Simulation summary

Formula, Symmetry, System, Functional, Remark, Result, measured
"GaSb:Be (32% AlSb, [Be] = 10^19.18 cm⁻³, growth temperature 400 °C, anion share 0.65)", -, -, our DFT code (r²SCAN), an upper limit, log10 of the compensating charge concentration in cm⁻³ 12, -
CaYAlO₄ (CALYO), I4mm, "(100) slab, against: InP", "HSE06, with the vacuum from r²SCAN", -, ionization energy (HSE06) 5.72 eV; depth of the HSE06 conduction band minimum below the vacuum level 0.57 eV, -
La₂BaO₄, Fd3̄m, "element: O, temperature: 1200, vacancies: 2", "PET-MAD corrected by r²SCAN, by classical dynamics", -, log₁₀ of the oxygen self-diffusion coefficient (or its upper limit) from molecular dynamics with a DFT-corrected interatomic potential at 1200 K with 2% of O sites vacant -6.70 cm²/s; log σ_ion (or upper bound) for O at T = 1200 K and 2% O-site vacancy concentration -1.48 log₁₀ of S/cm; activation energy for O diffusion with 2% O vacancies from MD with a DFT-corrected potential 0.70 eV, -
NiZrSc, Fmmm, -, r2SCAN, -, ρ 5.86 g/cc; atomisation energy per atom 5.06 eV/atom; DOS at the Fermi level 1.06 per eV per atom, -
LiSi₂N₃(110) slab, Cmc2₁, -, r2SCAN, -, valence band maximum below the vacuum level 5.7 eV, -
NiErSb₂(001) slab, P4/nmm, -, RPBE, -, C adsorption energy (RPBE) 3.47 eV; RPBE E_ad(CH₃) 0.78 eV, -
⅔ P + ⅓ Cl on Ge(111) at +2.5% strain, -, -, our DFT code (LDA), counted from the hydrogen-terminated face, change in surface stress 2.23 N/m, -
20 µm thick 3C-BN layer doped at 2 × 10¹⁵ cm⁻³, -, -, Quantum ESPRESSO (PBE), -, V_(BR) 6270 V; electric field at α_n = 10⁴ cm⁻¹ 7.22 MV/cm; hole ionisation threshold energy 6.37 eV, -
ScLu₃Na₄O₈, C2, -, HSE06, -, theoretical band-gap energy 5.9 eV, -
boron-doped diamond (C) with [B] = 10^17.4 cm⁻³ grown at 975 °C, -, -, our DFT code (r²SCAN), -, log10 of the hole concentration in cm⁻³ 16.35; base-10 logarithm of the equilibrium solubility in cm⁻³ 18.96; μ − μ_sat -0.724 eV, -
PtLaCa₂Ge₂, Pnma, -, r2SCAN, -, theoretical band-gap energy 0.0 eV, -
Ni2RhZn2, Cmmm, compare: mixture, BEEF-vdW, -, BEEF-vdW formation energy -0.234 eV/atom; BEEF-vdW ensemble standard deviation of the formation energy 0.040 eV/atom; uncertainty in the energy above the competing-phase mixture 6 meV atom⁻¹; fraction of ensemble samples in which its formation from the competing phases is energetically favourable 0.0 %, -
In₂Cu₄Mg₃, R3̄m, -, r2SCAN, -, ρ 6.05 g/cc; energy relative to competing phases 51 meV atom⁻¹; atomisation energy per atom 2.92 eV/atom; DOS at the Fermi level 0.27 per eV per atom, -
V2ZnGaN, P3m1, -, r2SCAN, -, magnetic moment 0.0 μB/atom, -
LaTaO₄ (lanthanum tantalate), C2/c, -, r2SCAN, -, volume 14 Å3/atom, LaTaO4 (Cmc21): volume 13.72 Å³/atom (diffraction)
Au₂Nb₃, I4/mmm, -, r²SCAN+rVV10, -, ρ 12.77 g/cc; energy relative to competing phases -45 meV atom⁻¹; atomisation energy per atom 5.78 eV/atom; DOS at the Fermi level 0.67 per eV per atom, -
Sr2Pd6Sb, C2/m, (001) surface, r2SCAN, -, surface energy γ 0.9 J/m^2, -
GaO(OH) (gallium oxyhydroxide), R3m, -, r2SCAN, -, ρ 4.85 g/cc; energy relative to competing phases 24 meV atom⁻¹; atomisation energy per atom 4.41 eV/atom, "GaO(OH) (orthorhombic, Pnma): density 5.2 g/cm³"
Si grown at 750 °C and doped with Ga to 10^20.3 cm⁻³, -, -, VASP (PBEsol), -, log10 of the hole concentration in cm⁻³ 20.30; acceptor level E_A 0.0362 eV; log10 of the compensating charge concentration in cm⁻³ 14.37; μ − μ_sat 0.261 eV, -
BiAgO₂, P2₁/m, -, r²SCAN+rVV10, -, ρ 8.33 g/cc; energy relative to competing phases 26 meV atom⁻¹; atomisation energy per atom 3.73 eV/atom, -
PdIrMo, P2/m, -, r2SCAN, -, magnetic moment 0.0 μB/atom, -
Ga₄AsSb₃ subjected to a strain of +1.8%, -, -, VASP (mBJ), -, log₁₀ of the direct e-e-h Auger–Meitner coefficient C_n -27.99 cm⁶/s; intervalley separation from Γ to the lowest X or L valley -0.144 eV, -
Zr4Al3C6, R3m, -, r2SCAN, -, enthalpy of formation -0.7 eV/atom, -
InPbF₇, P2₁, -, r²SCAN+rVV10, -, "electron density-of-states effective mass 0.47 m_e; electron effective mass in the lightest direction 0.43 m_e; heaviest principal electron mass 0.54 m_e; energy of the next band above the CBM at the same k-point, relative to the CBM 2.64 eV; hole DOS mass 13.17 m_e; m_h* along the lightest direction 6.26 m_e", -